Within r²SCAN, CdPb5Se6 (C2/m) is found to have a volume of 28.4 Å³ per atom.

Within optB88-vdW, AsNS2F6 (C2/m) (at 1.5 GPa) is found to have a volume of 14.4 Å³ per atom.

Within SOGGA11, Mg2Pd3Sb (C2/m, No. 12) is found to have a volume of 17.3 Å³ per atom.

In2Ga3P3Se3 (Pmm2) was studied in GGA-PBEsol, where its volume equals 23.8 Å³ per atom.

Within HSE06+D3(BJ), Cu2SbPS8 (C2, No. 5) is found to have a volume of 23.3 Å³ per atom.

Within HSE, Fr2CuAgO4 (Amm2, No. 38) is found to have a volume of 24.5 Å³ per atom.

Within GGA-PBEsol, ordered CdS0.25Se0.5Te0.25 (Cm, No. 8) is found to have a volume of 28.6 Å³ per atom.

Within r²SCAN, Pt10GaSn (P-1, No. 2) is found to have a volume of 15.5 Å³ per atom.

Within PET-OMat-S (machine-learned potential), B2 TiCo is found to have a volume of 13.3 Å³ per atom.

8H-SiC (P63mc) (+1.5% uniaxial strain along [1-100]) was studied in GFN1-xTB (tight binding), where its volume equals 11.4 Å³ per atom. As measured, unstrained SiC (8-layer polytype, P63mc) has a volume of 10.34 Å³/atom (diffraction).

Within r²SCAN, LaCuZn2Ge (Fmm2) is found to have a volume of 18.8 Å³ per atom.

Hf5TiS6 (P-62m, No. 189) (+1% biaxial strain parallel to (0001)) was studied in r2SCAN-L, where its volume equals 17.0 Å³ per atom.

Within GGA-PBEsol, ScAuAg (I4mm) is found to have a volume of 17.9 Å³ per atom.

InGaAlBP4 (I-4, No. 82) was studied in LDA, where its volume equals 18.4 Å³ per atom.

Within PET-MAD-S 1.6 (machine-learned potential), BiO2 (C2/c, No. 15) is found to have a volume of 14.2 Å³ per atom. Measurements on it find a volume of 13.98 Å³/atom (diffraction).

Within PBEsol+D3(BJ), SrAl2S2Se2 (Cccm, No. 66) is found to have a volume of 23.6 Å³ per atom.

Within B3PW91, AgCd2InSe4 (I-42m, No. 121) is found to have a volume of 28.8 Å³ per atom.

ordered Ba0.5Sr0.5Te (P4/mmm, No. 123) was studied in r2SCAN+D3(BJ), where its volume equals 40.3 Å³ per atom.

Within PET-MAD-S 1.6 (machine-learned potential), zinc-blende Sn0.5Ge0.5 is found to have a volume of 29.1 Å³ per atom.

Within HISS, Pb2GeSSe2 (Imm2, No. 44) is found to have a volume of 26.5 Å³ per atom.

AgBC4P4 (P-43m, No. 215) was studied in r²SCAN, where its volume equals 27.4 Å³ per atom.

Within HSE, RbBa2TaO5 (Immm, No. 71) is found to have a volume of 17.8 Å³ per atom.

Within GGA-PBEsol, BeAlSiP3 (Cc, No. 9) is found to have a volume of 17.7 Å³ per atom.

chalcopyrite-type CuPN2 was studied in PET-OMAD-S (machine-learned potential), where its volume equals 9.5 Å³ per atom.

Within r2SCAN+rVV10+SOC, Cd6STe5 (P-3m1, No. 164) is found to have a volume of 26.3 Å³ per atom.

Within PET-OMat-S (machine-learned potential), MoSi2-type AlAu2 (I4/mmm, No. 139) is found to have a volume of 16.7 Å³ per atom.

KAuO2 (Cmcm) was studied in vdW-DF2 (remark: doubtful: it relaxed to a cell whose proportions differ from the given one's by over 8%), where its volume equals 20.1 Å³ per atom. Experimentally, KAuO2 (Pmmm) has a volume of 15.75 Å³/atom (diffraction).

Within optPBE-vdW, Sr3Al2O6 (I4/mmm) is found to have a volume of 13.3 Å³ per atom.

Sr3InO (Pm-3m) (+2% biaxial strain in the (001) plane) was studied in HSE03, where its volume equals 28.7 Å³ per atom.

ordered In0.25Ga0.75N (Pmm2, No. 25) (under an applied pressure of 4 GPa) was studied in PET-OMat-S+D3(BJ) (machine-learned potential), where its volume equals 12.2 Å³ per atom.

Within SCAN+rVV10, Ag2CuPS4 (I-4, No. 82) is found to have a volume of 19.4 Å³ per atom.

Cs2AuCdI (P4/nmm, No. 129) (under an applied pressure of 2 GPa) was studied in rMS-RPBEl, where its volume equals 41.9 Å³ per atom.